Computed values

We ran r2SCAN+U on PbCu2PtO4 [I4mm] and found that its energy of formation is -0.7 eV/atom.

When CuPI5 [#2] is calculated with r2SCAN+rVV10, the energy of formation is -0.1 eV/atom.

When MnCo2B4 [#71] is calculated with r2SCAN with spin-orbit coupling, self-consistent, the self-consistent anisotropy constant K in r2SCAN is 0.39 MJ/m³ and the self-consistent anisotropy energy per magnetic atom in r2SCAN is 0.130 meV.

When CuSeS3 [P-1] is calculated with r2SCAN+rVV10, the density is 3.74 g/cm³, the energy above competing phases is 25 meV/atom, the cohesive energy is 3.32 eV/atom and the states at Fermi level is 0.26 per eV per atom.

We ran DFT-r2SCAN on BiRuO4 [#13] and found that its shear modulus is 61 GPa and its Young's modulus is 159 GPa.

We ran DFT-r2SCAN on the (11-21) face of Sc3Co3GaGe2 [#189] and found that its surface energy is 1.7 J/m2.

When Cu2AsF [#1] is calculated with r2SCAN+rVV10, the net moment is 0.0 μB/atom.

We ran r2SCAN+rVV10 on SiBOF5 [#11] and found that its net moment is 0.0 μB/atom.

When PbF2 [P63/mmc] is calculated with DFT-r2SCAN, the energy of formation is -2.4 eV/atom. Experimentally, PbF2 (phase not stated) has a formation enthalpy of -663 kJ/mol (298 K).

We ran BEEF-vdW on mackinawite (FeS) [P4/nmm] and found that its energy of formation is -0.4 eV/atom. In experiments on FeS (α, P-62c), the formation enthalpy is -100 kJ/mol (298 K).

We ran DFT-r2SCAN on Sr3Tm2Si5 [P21/m] and found that its volume is 24 Å³/atom.

When Zr3Sb2O10 [#7] is calculated with DFT-r2SCAN, the density is 6.09 g/cm³, the energy above competing phases is 67 meV/atom and the cohesive energy is 6.15 eV/atom.

We ran DFT-r2SCAN on Mg3IrO6 [Ia-3] and found that its largest atomic moment is 1.13 μB, its magnetisation is 0.00 T and its lead of parallel spins over the best other order is -73 meV per magnetic atom.

When Mo2CoNiPt3 [#107] is calculated with DFT-r2SCAN, the density is 15.17 g/cm³, the energy above competing phases is 79 meV/atom, the cohesive energy is 5.58 eV/atom and the states at Fermi level is 0.82 per eV per atom.

When SnWO5 [P21] is calculated with r2SCAN+rVV10, the volume is 12 Å³/atom.

We ran r2SCAN+rVV10 on Mn3CoP3 [#63] and found that its net moment is 0.0 μB/atom.

We ran r2SCAN+DMFT at 600 K with a fixed double counting, paramagnetic on MnGa4 [#229] (double counting: fixed, bands: r2scan, kelvin: 600) and found that its paramagnet's gap by DMFT is 0.0 eV, its paramagnet's largest lasting local moment along one axis by DMFT is 0.62 μB and its largest instantaneous local moment along one axis by DMFT is 1.99 μB. Experiment gives MnGa4 (Im-3m) a band gap of 0 eV (a metal, no gap).

We ran r2SCAN+rVV10 on SnWO3 [R-3] and found that its density is 7.98 g/cm³, its energy above competing phases is 111 meV/atom, its cohesive energy is 5.88 eV/atom and its states at Fermi level is 0.00 per eV per atom.

We ran DFT-r2SCAN on Mn9Ga4Al3 [P4/mmm] and found that its volume is 14 Å³/atom.

When PtHfIrO6 [#6] is calculated with DFT-r2SCAN, the energy of formation is -1.7 eV/atom.

When ZrN2O5 [#2] is calculated with r2SCAN+rVV10, the theoretical band gap is 2.9 eV.

We ran DFT-PBEsol on LuFeAl2 [#63] and found that its largest atomic moment is 0.72 μB, its magnetisation is 0.12 T, its size of the spin polarisation at Fermi level is 16 % and its lead of parallel spins over the best other order is 5 meV per magnetic atom.

When BiMoS3 [#14] is calculated with r2SCAN+rVV10, the density is 6.56 g/cm³, the energy above competing phases is 124 meV/atom and the cohesive energy is 4.18 eV/atom.

We ran DFT-r2SCAN on GeSi2N4 [#122] and found that its volume is 10 Å³/atom.

When La8Fe4Ti4P3N12S [#99] is calculated with DFT-r2SCAN, the theoretical band gap is 0.0 eV.

We ran r2SCAN+U on CsCuF2 [#205] and found that its energy of formation is -2.0 eV/atom.

We ran DFT-r2SCAN on Mn4H3 [#111] and found that its bulk modulus is 80 GPa.

When ZrNb3Fe8 [#115] is calculated with DFT-r2SCAN, the bulk modulus is 164 GPa.

When YTa3N6 [#12] is calculated with DFT-r2SCAN, the energy of formation is -1.3 eV/atom.

We ran DFT-r2SCAN on Na8GeO3N2 [#1] and found that its density is 2.62 g/cm³, its energy above competing phases is 71 meV/atom and its cohesive energy is 3.09 eV/atom.

We ran DFT-r2SCAN on Ca3La2N4 [#36] and found that its density is 4.71 g/cm³, its energy above competing phases is 40 meV/atom and its cohesive energy is 4.87 eV/atom.

We ran DFT-r2SCAN on In7Si [#166] and found that its theoretical band gap is 0.0 eV.